Calculated properties

formula  symmetry  case  experiment  theory  remark  E_form [eV per atom]
CsCl-type ScRu  -  -  formation enthalpy = -89 kJ/mol (powder, direct synthesis calorimetry)  optB86b-vdW  doubtful: it includes the strain energy of another functional's geometry  -0.54
NbMoS4  Cm  -  -  r2SCAN+rVV10  doubtful: it includes the strain energy of another functional's geometry  -1.15
Nb2Cr2CN  P21/m  -  -  DFT (PBEsol)  -  -0.64
α-BeCl2  Ibam  -  formation enthalpy = -490.8 kJ/mol (orthorhombic, 298 K)  rev-vdW-DF2  -  -1.58
MgPt2Al  P21  -  -  PET-OMat-S (machine-learned potential)  -  -0.89
In2GaSe2S  Cm  -  -  SevenNet-l3i5+D3(BJ) (machine-learned potential)  -  -0.54
quartz-type GeO2  -  -  formation enthalpy = -132.58 kcal/mol (hexagonal, 298 K, fluorine bomb calorimetry)  TPSS  doubtful: it includes the strain energy of another functional's geometry  -1.55
Sr2TiNbO6  P4/mmm  -  -  vdW-DF  doubtful: it includes the strain energy of another functional's geometry  -3.30
Ni2SeTe  R3m  sheet, 1 layer  -  PBE+D3(BJ)  -  -0.07
MnCoPtNi  Pmm2  -  -  SevenNet-l3i5 (machine-learned potential)  -  -0.08
Ta4Ti2NbVB8  C2/m  -  -  DFT (PBEsol)  -  -0.57
AlInGa2Zn2O8  C2/m  -  -  DFT (PBE)  -  -1.91
SnHfSi2O8  P-1  -  -  DFT (PBE)  -  -2.44
AgCuIn4  I422  -  -  DFT (PBE)  -  -0.01
Sn2Sb4S3Te5  Pm  -  -  DFT (LDA)  doubtful: it includes the strain energy of another functional's geometry  -0.19
Al6P3Sb2As  Pm  -  -  TPSS  doubtful: it includes the strain energy of another functional's geometry  -0.39
NiAs-type PtBi  P63/mmc  -  -  DFT (LDA)  -  -0.27
Mg4ZnHg3Se2Te6  Cm  -  -  DFT (PBE)  -  -0.59
double perovskite LiBa2ReO6  -  -  -  DFT (LDA)  -  -2.95
Co3Ni2Si10  C2/m  -  -  DFT (LDA)  doubtful: it includes the strain energy of another functional's geometry  -0.48
ZrTiN2  P4/mmm  -  -  WC  doubtful: it includes the strain energy of another functional's geometry  -1.87
Cd6Te2S3Se  Cm  -  -  PET-OMat-S (machine-learned potential)  -  -0.56
Na2CuTiS4  P-6m2  -  -  DFT (PBEsol)  -  -0.76
Li4C2PN3  Amm2  -  -  DFT (PBE)  doubtful: it includes the strain energy of another functional's geometry  -0.48
MgSn3O4  P21/m  -  -  DFT (PBEsol)  -  -1.63
ZnO  P42/mnm  -  ZnO (zincite, P63mc): formation enthalpy = -348 kJ/mol (298 K)  r2SCAN+D3(BJ)  -  -1.60
W2Ta2S3Se5  P3m1  -  -  DFT (LDA)  doubtful: it includes the strain energy of another functional's geometry  -0.80
Ge7Si  C2/m  -  -  DFT (PBEsol)  -  0.01
SnPbSeTe  I-4m2  -  -  vdW-DF2  doubtful: it includes the strain energy of another functional's geometry  -0.27
Sc3AlIn2N6  C2/m  -  -  MACE-MPA-0 (machine-learned potential)  -  -1.01
Sn4Cu3Au  P-3m1  -  -  DFT (r2SCAN)  doubtful: it includes the strain energy of another functional's geometry  -0.04
Au2PbP2  Cmcm  -  -  DFT (r2SCAN)  doubtful: it includes the strain energy of another functional's geometry  -0.18